formula	symmetry	case	theory	remark	result	experimental value
Ge2Sb2S5	#8	-	PET-OMAD-S (machine-learned potential)	-	volume 22.5 Å³/atom	-
NiRu	#166	+2.4% (0001) biaxial strain	CHGNet 0.3.0 (machine-learned potential)	-	volume 13.0 Å³/atom	-
MgZnGe2O6	#146	under uniaxial strain of +2.4% in the [11-20] direction	rigid-ion Morse (force field)	-	volume 9.9 Å³/atom	-
MgZn3O4	Pmm2	+0.75% biaxial strain in the (001) plane	SCAN	-	computed band gap 1.66 eV	Mg0.25Zn0.75O (alloy, wurtzite, P63mc): band gap 3.8 eV (film, 300 K, optical absorption)
zinc-blende BeS	-	under uniaxial strain of +0.75% in the [001] direction	LDA	-	energy relative to the unstrained cell 0.280 meV/atom; uniaxial stress, positive in tension 0.975 GPa	-
Pd2NiCd	#25	AFM stacking of FM (001) layers	GGA-PBE	-	net moment 0.00 μB/atom	-
Ge2S2TeSe	-	isolated sheet, biaxial strain ε∥ = -1.6%	LDA	doubtful	work function 4.92 eV	-
MgCdSTe	#160	-1% (11-20) biaxial strain	GGA-PBE	doubtful	mean electronic relative permittivity 6.290; long-wavelength refractive index (mean over directions) 2.508	-
Ca2AsCl	#156	-	GGA-PBEsol	without LO-TO splitting	top optical phonon 250 cm-1	-
Cs2ScInI6	#225	-	LDA	doubtful: it includes the strain energy of another functional's geometry	energy of formation -1.60 eV/atom	-
Sc2In2AlN5	R3m	-2.25% uniaxial strain along [0001]	PET-OMAD-S (machine-learned potential)	-	volume 11.0 Å³/atom	-
MnPtNiGe	#216	-	GGA-PBEsol	-	density 11.90 g/cm³; mean distance to the nearest neighbour 2.585 Å; lattice constant a 5.971 Å; mean distance from the Pt site to its 8 nearest neighbours 2.585 Å	-
LiZnPTe4	#82	-	GGA-PBEsol	-	hole mass (harmonic mean over directions) 0.476 m_e; shear modulus (Hill average) 7.98 GPa; Young's modulus (Hill average) 21.10 GPa; elastic constant C11 33.95 GPa; elastic constant C12 10.48 GPa	-
Ga7N2P5	#160	-	PET-OMat-S (machine-learned potential)	-	bulk modulus 85 GPa	-
KCaWNbO6	#216	at 10 GPa	PET-OMAD-S (machine-learned potential)	-	volume 11.8 Å³/atom	-
Cr3MnSi4	#146	-	LAK	-	density of states within about 0.2 eV of the Fermi level 0.480 states/eV per atom; spin polarisation near the Fermi level 8.40 %; largest spin moment on one atom 2.188 μB	-